Computed values

r²SCAN+D3(BJ) gives Ta2Se [P4/nmm, no. 129] (-2.4% uniaxial strain along [110]) a volume of 19 Å³/atom. Measurements on unstrained Ta2Se (P4/nmm) find a volume of 18.67 Å³/atom (diffraction). vdW-DF-cx predicts that Ag2PdNiO4 [P2/m, no. 10] (+2% biaxial strain in the (001) plane) has a volume of 13 Å³/atom. r2SCAN meta-GGA predicts that CdB2O4 (cadmium metaborate) [Cccm, no. 66] has a volume of 9 Å³/atom. vdW-DF3-opt2 gives ScPt5S [P4/mmm] a volume of 16 Å³/atom. HSE06 hybrid DFT predicts that ordered Mg0.75Zn0.25O [Pm-3m, no. 221] (at 15 GPa) has a volume of 9 Å³/atom. DFT-LDA gives Ga2ZnGeN4 [Pm, no. 6] a volume of 11 Å³/atom. PET-OMat-S (machine-learned potential) predicts that GaAl2Sb3 [I-4m2] has a volume of 30 Å³/atom. r2SCAN meta-GGA predicts that ordered Ba0.75Ca0.25AgSn [C2, no. 5] has a volume of 29 Å³/atom. r²SCAN+D3(BJ)-ATM predicts that RhNaS2 [P-3m1, no. 164] (-1% uniaxial strain along [11-20]) has a volume of 17 Å³/atom. r²SCAN+SOC predicts that LaAuGa2 [R-3m] has a volume of 22 Å³/atom. DFT (PBEsol) predicts that A15 Mo3Ge has a volume of 15 Å³/atom. MACE-MPA-0 (machine-learned potential) gives V2TaN3 [P63mc, no. 186] (remark: doubtful: it relaxed to a cell whose proportions differ from the given one's by over 8%) a volume of 11 Å³/atom. PET-OMAD-S (machine-learned potential) predicts that PtRhRuNb [Pmmm, no. 47] has a volume of 15 Å³/atom. DFT (PBEsol) gives ZrV2Al2 [P4/mbm] a volume of 16 Å³/atom. r2SCAN meta-GGA predicts that Sr3Ba3As2PBr3 [Cm, no. 8] (+1.2% biaxial strain in the (010) plane) has a volume of 36 Å³/atom. PET-OMAD-S (machine-learned potential) gives AlZn2Ag [Pmmn, no. 59] a volume of 15 Å³/atom. SevenNet-l3i5 (machine-learned potential) predicts that AgRhS2 [R3m] has a volume of 19 Å³/atom. r²SCAN+rVV10 gives Pt3SSe5 [P3m1, no. 156] a volume of 21 Å³/atom. r²SCAN+rVV10 gives MnNb5 [Cmmm, no. 65] a volume of 17 Å³/atom. r²SCAN+SOC gives Ta2Ti [I4/mmm, no. 139] a volume of 18 Å³/atom. r2SCAN meta-GGA gives BaRbSbCl6 [P312, no. 149] a volume of 37 Å³/atom. DFT (PBEsol) predicts that W2Ag [Fmmm] has a volume of 16 Å³/atom. HSE06 hybrid DFT gives In7N2P4As [R3m] a volume of 23 Å³/atom. DFT (PBEsol) predicts that InAl4P2N3 [R3m] has a volume of 15 Å³/atom. EAM (force field) gives Ni5Au [P4/mmm] a volume of 12 Å³/atom. DFT (PBEsol) gives rhombohedral lanthanum gallate a volume of 12 Å³/atom. As measured, LaGaO3 (R-3c) has a volume of 11.91 Å³/atom (diffraction). DFT (PBEsol) gives Pd2YMg [P4/mmm, no. 123] a volume of 18 Å³/atom. HSE06 hybrid DFT predicts that Ga3RuMg2 [R-3m, no. 166] (-2% biaxial strain in the (0001) plane) has a volume of 16 Å³/atom. vdW-DF2 gives zircon-type scandium vanadate [I41/amd, no. 141] (at 8 GPa) a volume of 12 Å³/atom. Experimentally, ScVO4 (I41/amd) at ambient pressure has a volume of 11.72 Å³/atom (diffraction). HSE06 hybrid DFT gives InAl3P4 [Amm2] (at 6 GPa) a volume of 20 Å³/atom. r2SCAN meta-GGA predicts that CdPt2 [P-3m1, no. 164] has a volume of 16 Å³/atom. DFT (PBEsol) predicts that TlK2AsCl6 [R3, no. 146] has a volume of 31 Å³/atom.